Calculated properties

LDA gives a neutral missing B atom (site 3 of 3) in rhombohedral Al2B3N5 in R3m, no. 160 (40-atom host supercell) (remark: doubtful) a total magnetic moment per cell of 1 μ_B.
PBEsol predicts that cubic In4SbAs3 in P-43m, no. 215 has an atomic volume of 29.6 Å3/atom.
PBEsol gives a Mg-for-Na substitution (site 1 of 3) in orthorhombic Na4TiP2O9 in Cmme, no. 67 (sublattice concentration 1/8) a total magnetic moment per cell of 1 μ_B and a maximum atom-resolved spin moment of 0.377 μ_B.
rSCAN gives cubic In3GaP4 in P-43m, no. 215 a theoretical band gap Eg of 1.27 eV. Experimentally, In0.75Ga0.25P (P63mc) has a band gap of 1.6 eV (nanostructure, 10 K, photoluminescence assigned to band-to-band emission).
PBEsol gives a (100) slab of tetragonal In2GaNSb2 in I-4m2, no. 119 (6.1-Å-thick slab) (remark: doubtful: the cell's symmetry or starting geometry may have kept it from a lower structure) a work function φ of 4.49 eV.
r2SCAN gives a neutral Pt vacancy (next to 10 Pt and 2 Ti) in TiPt8 in I4/mmm (27-atom cell) a DOS within ~0.4 eV of EF of 0.764 states/eV per atom.
PBEsol+D3(BJ) gives a (110) slab of cubic aluminium nitride in F-43m, no. 216 (6.2-Å-thick slab) a theoretical lowest direct band-gap energy E_dir of 2.731 eV. When AlN (F-43m) is measured, the smallest direct gap is 5.93 eV (film, spectroscopic ellipsometry).
PBE predicts that triclinic Ti2SnGeO8 in P-1, no. 2 has a hole conductivity effective mass (directional harmonic mean) of 1.935 m_e.
PET-OMAD-S (machine-learned potential) predicts that a (10-11) slab of trigonal trimagnesium diphosphide in P-3m1, no. 164 (12.5-Å-thick slab) has a surface energy of 1.01 J/m^2.
PBE predicts that a (010) slab of monoclinic Zn5S4Se in Cm, no. 8 (5.7-Å-thick slab) has an electron affinity (EA) of 3.58 eV.
PBEsol+D3(BJ) gives N substituting for O in α-AgGaO2 in R-3m (1 in 14) (remark: doubtful: it includes the strain energy of another functional's geometry) a substitutional energy of 4.10 eV.
r2SCAN predicts that the (110) surface of LiLu2Pt in Fm-3m (4.8 Å film) has a surface energy of 1.11 J/m^2.
PBE+D3 predicts that a two-dimensional structure of monoclinic Sn4SSe7 in Pm, no. 6 (layer count 2) (remark: doubtful) has an ionization potential (IP) of 6.03 eV.
PBE gives Zn6SeSTe4 in C222 a bulk modulus K of 48 GPa.
WC predicts that a Sc-for-Mo substitution in a sheet of WMoS3Se (25% Sc-doped) (remark: doubtful) has a work function φ of 5.78 eV.
PBEsol gives beta-elemental tin a unit-cell parameter a of 5.825 angstrom and a c of 3.167 angstrom. Experimentally, it has a = 5.832, c = 3.182 Å (tetragonal, powder, 298 K, X-ray diffraction).
LDA predicts that a neutral Zn vacancy in Mg3ZnO4 in R-3m (32-atom cell) has a total magnetic moment per cell of 1.996 μ_B and a maximum atom-resolved spin moment of 0.231 μ_B.
PET-OMat-S (machine-learned potential) predicts that fcc nickel has an atomic volume of 10.8 Å3/atom. In experiments on it, the volume is 10.94 Å³/atom (diffraction).
MS2 predicts that a (100) slab of tetragonal BaCuTeF in P4/nmm, no. 129 (4.3-Å-thick slab) has an electron affinity (EA) of 2.52 eV.
r2SCAN predicts that a two-dimensional structure of trigonal Ga2SeS in P3m1, no. 156 (layer count 2) has an ionization potential (IP) of 5.87 eV.
WC predicts that a (010) slab of orthorhombic titanium monosilicide in Cmmm, no. 65 (16.4-Å-thick slab) (remark: doubtful: it includes the strain energy of another functional's geometry) has a surface energy of 1.36 J/m^2.
PBE gives cubic Sc4Al3Cu in Im-3m, no. 229 a mass density of 3.534 g/cm^3, an average nearest-neighbor distance of 2.914 angstrom, a unit-cell parameter a of 6.730 angstrom, a mean Cu–neighbor distance (8 nearest neighbors) of 2.914 angstrom and a mean Al–neighbor distance (8 nearest neighbors) of 2.914 angstrom.
r2SCAN predicts that rhombohedral Zn2SeTe in R3m, no. 160 has a theoretical widest gap in the density of states around EF of 1.115 eV and a theoretical ε(lowest unoccupied) − ε(highest occupied) of 1.115 eV. In experiments on ZnSe0.5Te0.5 (alloy, F-43m), the band gap is 2.3 eV.
PBEsol gives In2Al3Ga5N10 in Pm an effective mass of electrons of 0.23 m_e.